DFT results

Task: estimate the r2SCAN meta-GGA result for La₂Ni₃Rh [R3̄m].
Answer: rigidity modulus 30 GPa and Young's modulus 82 GPa

Task: estimate the G₀W₀@r²SCAN result for Bi₄SiTe₇ [P3̄m1] (start: r²SCAN).
Answer: smallest direct energy gap from single-shot GW with r²SCAN orbitals and eigenvalues 1.01 eV and Eg,dir − Eg (G0W0 on r2SCAN) 0.00 eV

Task: estimate the AMSET without the carriers' screening of phonons (r²SCAN's bands fitted to HSE06's, with spin-orbit coupling) result for SrSn₂O₃ [Pnma].
Answer: AMSET hole drift mobility at T = 600 K 6 cm²/(V s), AMSET-calculated p-type power factor maximized over carrier concentration at 600 K 3.8 μW/(cm K²), thermoelectric power from AMSET for 10¹⁹ holes/cm³ at 600 K 398 uV/K, ZT_max (p-type, T = 600 K, κph assumed) 0.20, AMSET-calculated p-type mobility at 600 K along the axis with the second-highest mobility 6 cm²/(V s) and hole POP scattering rate at 600 K (undoped crystal) 297.6 per ps

Task: estimate the time-dependent r²SCAN result for HoCrO₃ [Pnma].
Answer: TDDFT principal electron energy-loss peak position 37.1 eV

Task: estimate the the Boltzmann equation for a metal (r²SCAN, scaled by Ziman's formula, with PBEsol's spin-orbit correction) result for LuBeGe [P6̄m2].
Answer: r2SCAN Ziman electron-phonon resistivity at 77 K, SOC-corrected where applicable 1.88 μΩ-cm

Q: What does r²SCAN+rVV10 give for In₃AsSe₂S (110) [Pmn2₁]?
A: The IP is 6.09 eV.

Task: estimate the r2SCAN meta-GGA result for LaTeI [Pmmn].
Answer: net magnetic moment μ 0.00 Bohr magnetons per atom

Task: estimate the r2SCAN meta-GGA result for MnGaAl [P4/nmm].
Answer: formation energy from the elements -0.18 eV atom⁻¹

Task: estimate the r2SCAN meta-GGA result for YPd₅Hg₂ [I4/mmm].
Answer: rigidity modulus 40 GPa and Young's modulus 110 GPa

Q: What does r2SCAN meta-GGA give for Dy2Hg3Sn3 [Pmmm]?
A: The r2SCAN electron-phonon resistivity at 300 K in the lowest-resistivity direction is 25.81 μΩ-cm.

Q: What does r²SCAN+rVV10 give for Ge₄Te₃S [Pmn2₁]?
A: The calculated density is 5.68 g cm⁻³, the energy relative to the most stable decomposition products is 73 meV atom⁻¹ and the cohesive energy per atom is 3.39 eV atom⁻¹.

Q: What does r2SCAN meta-GGA give for TlInS₂-III?
A: The V/N is 24.2 Å^3/atom.
Measurements on it find a volume of 23.43 Å³/atom (diffraction).